First-principles data

C15 NbCr2 [Fd-3m] (at 1.5 GPa) was studied in DFT-PBEsol, where its V/N equals 13.4 A^3/atom. As measured, NbCr2 (Fd-3m) at ambient pressure has a volume of 14.13 Å³/atom (diffraction).
tetragonal Hf4NbC4 [I4/m] ((001) biaxial strain, ε∥ = -3%, ε⊥ = 0) was studied in OFR2, where its near-Fermi-level density of states (DOS, window half-width ≈ 0.2 eV) equals 0.452 states/eV per atom.
Within DFT-r2SCAN, NbCr4Al3 [P4/mmm] is found to have a polycrystalline longitudinal elastic wave velocity vl of 6.891 km s⁻¹, a speed of sound (shear waves, polycrystal) of 4.181 km s⁻¹ and an elastic Debye temperature θD of 565.2 K.
orthorhombic In4AlP4Sb [Imm2] (under 2 GPa pressure) was studied in HSEsol (remark: doubtful), where its extinction coefficient at 589 nm equals 0.243.
Within EAM (force field), tetragonal WNi4Al3 [I4/mmm] (+2% strain applied along the [001] axis) is found to have a V/N of 13.7 A^3/atom.
tetragonal CuAuInAlTe4 [I-4] (+1.6% biaxial strain parallel to (110)) was studied in DFT-PBEsol, where its E(ε) − E(0) equals 4.193 meV atom⁻¹ and its direction-averaged in-plane stress σip (positive for tension) equals 1.423 GPa.
trigonal GeSi5 [P-3m1] (-2% strain applied along the [0001] axis) was studied in Tersoff (force field), where its V/N equals 20.2 A^3/atom.
Within DFT-r2SCAN, cubic Zr3AlC [Pm-3m] (+1% biaxial strain parallel to (001)) is found to have a volumetric mass density of 5.542 g/cc, a ⟨dNN⟩ of 2.453 angstrom, a shortest Zr nearest-neighbour distance of 2.249 angstrom, a first-shell Zr bond distance (max.) of 2.282 angstrom and a lattice strain Δd/d0 of the (001) planes of -0.472 %.
orthorhombic Pb3ZnSSe3 [Amm2] (under 1 GPa pressure) was studied in DFT-HSE06, where its V/N equals 27.2 A^3/atom.
MgLa2SiS6 [R-3] was studied in PBEsol+D3, where its effective mass of electrons equals 0.92 mₑ.
Within DFT (LDA), hexagonal calcium hydride (relaxed from P63/mmc) is found to have a calculated energy gap of 0.33 eV.
tetragonal HfTa3Nb2Ru6 [P4mm] was studied in SevenNet-l3i5 (machine-learned potential), where its lowest optical phonon frequency at Γ (imaginary shown as negative) equals -47.91 cm⁻¹.
Within DFT-PBEsol, tetragonal TiPd4Ge3 [I4/mmm] is found to have a stiffness matrix element C33 of 166.8 GPa, a stiffness matrix element C44 of 21.31 GPa, a Poisson's ratio (Hill) of 0.437, a polycrystalline longitudinal elastic wave velocity vl of 4.359 km s⁻¹, a speed of sound (shear waves, polycrystal) of 1.458 km s⁻¹ and an elastic Debye temperature θD of 199.9 K.
Within DFT-HSE06, rhombohedral CdAl4Sb4Se [R3m] (+1.2% strain applied along the [11-20] axis) is found to have a V/N of 29.4 A^3/atom.
Within DFT (LDA), trigonal IrNi3Pt6Al2 [P3m1] is found to have a calculated energy gap of 0.00 eV.
monoclinic CuAsSe4 [C2/c] was studied in PBEsol+DMFT, where its maximum PM-phase persistent d-shell moment equals 0.011 μ_B, its instantaneous d-shell moment (maximum over sites) equals 0.516 μ_B and its ratio of the quasiparticle effective mass to the band mass equals 1.006.
Within DFT-HSE06, tetragonal NaCoC4O4 [I-4m2] is found to have a heat of formation of -0.71 eV per atom.
Al5N3Sb2 [I4/mmm] was studied in r2SCAN+D4 (remark: doubtful: it includes the strain energy of another functional's geometry), where its heat of formation equals -0.45 eV per atom.
AgScPt2Ga2 [P-3m1] was studied in PET-MAD-S 1.6 (machine-learned potential) (remark: without LO-TO splitting), where its ω_max(Γ) equals 236 cm⁻¹.
Within DFT-r2SCAN, monoclinic Au3Bi3Te5Se [Cm] (remark: doubtful: the cells may differ in a second way, such as a distortion that only some of them made, so their differences needn't come from the stated change) is found to have a shear modulus (VRH average) of 10.08 GPa and a VRH-averaged elastic modulus E of 26.78 GPa.
orthorhombic Pb2Cd2S3Se [Pmm2] was studied in DFT-r2SCAN, where its hole conductivity effective mass (directional harmonic mean) equals 0.782 mₑ and its median of the optical transition energies equals 4.817 eV.
Within DFT-PBEsol, trigonal Mg2HgZnS4 [P3m1] (remark: without LO-TO splitting) is found to have an ω_max(Γ) of 378 cm⁻¹.
tetragonal MoWS6 [P4mm] was studied in LAK, where its calculated energy gap equals 0.00 eV.
Within DFT (LDA), orthorhombic TiTaCo4Pt2 [Pmm2] (remark: doubtful) is found to have a heat of formation of -0.49 eV per atom.
orthorhombic lithium trisilicate [Pbcm] (+0.8% strain applied along the [100] axis) was studied in DFT-r2SCAN, where its E(ε) − E(0) equals 0.209 meV atom⁻¹ and its axial stress under uniaxial loading (tensile positive) equals 0.705 GPa.
Within DFT-PBEsol, tetragonal CoPt4 [I4/mmm] (ferromagnetic (001) planes stacked antiferromagnetically) is found to have a calculated energy gap of 0.00 eV.
tetragonal ZrSeS [P-4m2] (in the unit cell of TiSeS) was studied in DFT-HSE06, where its calculated energy gap equals 0.00 eV. In the lab, unstrained ZrSeS (alloy, P-3m1) shows a band gap of 1.32 eV (optical absorption).
Within HSE06+BSE, tetragonal zirconium germanate [I41/a] ([100]–[001] shear strain: +4.5%) is found to have a binding energy of the lowest zero-momentum exciton of 0.477 eV, an energy of the first bright exciton of 5.434 eV and a refractive index at λ = 589 nm from the Bethe–Salpeter equation of 2.187.
Within rVV10, C18H10Br2N2O4 [P21/c] (at 0.5 GPa) is found to have a V/N of 10.7 A^3/atom. Measurements on C18H10Br2N2O4 (P21/c) at ambient pressure find a volume of 11.16 Å³/atom (300 K, diffraction).
Within r2SCAN+rVV10+SOC, hexagonal YZnPb [P63/mmc] (-1.5% biaxial strain parallel to (11-20)) is found to have a near-Fermi-level density of states (DOS, window half-width ≈ 0.4 eV) of 0.169 states/eV per atom, an E(ε) − E(0) of 4.368 meV atom⁻¹ and a direction-averaged in-plane stress σip (positive for tension) of -2.030 GPa.
Within DFT-r2SCAN, ilmenite-type lithium niobate [R-3] (+2.25% strain applied along the [1-100] axis) (remark: doubtful) is found to have an effective mass of electrons of 2.74 mₑ.
Within SOGGA, Sr5Se4Te [I4/m] is found to have a K0 of 43 GPa.